Calculated properties

When the (110) face of HINaRb (P4mm) (9.2 Å film) is calculated with PBE, the computed energy gap is 3.1 eV. We ran PBE on the zirconium molybdenum nitride ZrMoN$_{2}$ (P-6m2) and found that its volume per atom is 11 Å³/atom. We ran PBEsol on a substitutional O impurity at the N site (ON) in AlBN$_{2}$ (P-4m2) (1 in 16) (remark: doubtful: the moment doesn't fit the electron count, so bands are partly filled on this k-mesh) and found that its net magnetic moment of the simulation cell (spin only) is 0.594 Bohr magnetons and its maximum spin magnetic moment on a single atom is 0.082 Bohr magnetons. We ran optB88-vdW on the (100) face of GeSi$_{2}$ (C2/m) (17.5 Å film, hydrogen-capped) and found that its EA is 3.9 eV. We ran PET-OMat-S (machine-learned potential) on the (010) face of As$_{2}$B$_{3}$Sb (Imm2) (20.9 Å film) and found that its E$_{surf}$ is 1.5 J/m2. When a sheet of rhombohedral Br$_{3}$Cr (2 layers) is calculated with PBEsol, the maximum spin magnetic moment on a single atom is 2.768 Bohr magnetons. We ran PBEsol on a substitutional La impurity at the Zr site (LaZr) in ordered Hf$_{0.5}$Zr$_{0.25}$Ti$_{0.25}$O$_{2}$ (I-4) (1 in 4) (remark: doubtful: the moment doesn't fit the electron count, so bands are partly filled on this k-mesh) and found that its net magnetic moment of the simulation cell (spin only) is 0.721 Bohr magnetons and its maximum spin magnetic moment on a single atom is 0.042 Bohr magnetons. We ran PBEsol on the (11-20) face of N$_{2}$SiZn (P3m1) (6.1 Å film) and found that its valence band maximum below the vacuum level is 5.4 eV. When a sheet of indium aluminum sulfide InAlS$_{3}$ (Cm) (1 layer) is calculated with HSE06@PBE, the computed energy gap is 2.2 eV. When ordered SrZr$_{0.5}$Ti$_{0.5}$O$_{3}$ (Fm-3m) is calculated with LDA+U (remark: doubtful: the cell and its end members may not have kept one structure), the E$_{mix}$ (ref. SrTiO$_{3}$ and SrZrO$_{3}$, both Pm-3m) is -3.194 meV/atom. We ran PBEsol on the (010) surface of InGaAl2Sb4 (Cm) (6.6 Å film) and found that its average nearest-neighbor distance is 2.679 Å, its slab thickness d between the centres of the outermost atoms is 5.114 Å and its shortest interatomic distance is 2.631 Å. When the (110) face of O$_{2}$Si (I-4) (12.5 Å film) is calculated with PBE+D3 (remark: doubtful: it includes the strain energy of another functional's geometry), the E$_{surf}$ is 1.7 J/m2. When O2Si (phase not stated) is measured, the mean surface energy is 0.287 J/m² (surface free energy in vacuo). When Mg3B2O6 (Pnnm) is calculated with PW91 (remark: doubtful: it includes the strain energy of another functional's geometry), the formation energy from the elements is -2.8 eV/atom. We ran PBE on a substitutional Ti impurity at the Sn site (TiSn) (8-fold site) in shandite-type Ni$_{3}$S$_{2}$Sn$_{2}$ (1 in 8) (remark: doubtful: it includes the strain energy of another functional's geometry) and found that its substitution energy is -0.1 eV. We ran PBEsol on L10 AgPd (P4/mmm) and found that its average DOS within approximately ±0.4 eV of the Fermi level is 0.555 states/eV per atom, its Hill-averaged shear modulus G$_{H}$ is 48.39 GPa, its VRH-averaged elastic modulus E is 131.7 GPa, its ΔE$_{mix}$ vs. Fm-3m Ag and Fm-3m Pd is -32.42 meV/atom, its Poisson's ratio (Voigt–Reuss–Hill average) is 0.361 and its longitudinal wave velocity of the polycrystalline aggregate is 4.399 km/s. We ran HSE06@PBE on the (11-20) face of anti-CdCl2-type Cs$_{2}$O (R-3m) (6.2 Å film) and found that its EA is 1.4 eV. Measurements on Cs2O (R-3m) find an electron affinity of 0.6 eV (n-type). When a neutral Zn monovacancy (VZn) (next to 1 S and 3 Se) in ordered ZnS$_{0.5}$Se$_{0.5}$ (P3m1) (36-atom cell) is calculated with PW91 (remark: doubtful: the moment doesn't fit the electron count, so bands are partly filled on this k-mesh), the net magnetic moment of the simulation cell (spin only) is 0.750 Bohr magnetons and the maximum spin magnetic moment on a single atom is 0.173 Bohr magnetons. We ran PBEsol on ordered Cd$_{0.5}$Hg$_{0.5}$S$_{0.5}$Te$_{0.5}$ (R3m) and found that its volume per atom is 30 Å³/atom. We ran PBE on the (110) surface of ZrSnS4 (Imma) (5.1 Å film) and found that its EA is 4.9 eV. When the bismuth telluride Bi$_{2}$Te$_{3}$ (R-3m) is calculated with PBE+D3(BJ), the volume per atom is 33 Å³/atom. Measurements on it find a volume of 33.87 Å³/atom (diffraction). When the (100) face of Ir$_{2}$Co intermetallic (Immm) (6.7 Å film) is calculated with PBE, the total magnetic moment per atom is 0.6 μ_B/atom. We ran r²SCAN+D3(BJ) on ordered GaTe$_{0.25}$Se$_{0.25}$S$_{0.5}$ (Cm) and found that its lattice parameter a is 16.18 Å, its unit-cell parameter b is 3.756 Å, its unit-cell edge length c is 6.482 Å, its mass density is 4.673 g cm⁻³, its average nearest-neighbor distance is 2.424 Å and its cell angle beta (conventional cell) is 97.51 deg. When a sheet of ordered Al$_{0.625}$Ga$_{0.375}$Te$_{0.5}$Se$_{0.5}$ is calculated with PBEsol, the average nearest-neighbor distance is 2.519 Å, the vertical height h between the lowest and highest atoms is 4.976 Å, the lattice parameter a is 7.795 Å, the unit-cell parameter b is 13.51 Å, the mean Ga–neighbor distance (4 nearest neighbors) is 2.580 Å and the mean Al–neighbor distance (4 nearest neighbors) is 2.532 Å. We ran PBEsol on Zn substituting for Na in NaScO2 (R-3m) (under +4.5% of biaxial strain in the (0001) plane, 1 in 7) and found that its lattice parameter a is 3.292 Å, its unit-cell edge length c is 15.94 Å, its doped-site bond distance d$_{avg}$, averaged over the 6 nearest neighbours is 2.508 Å and its change in average atomic volume is 0.317 %.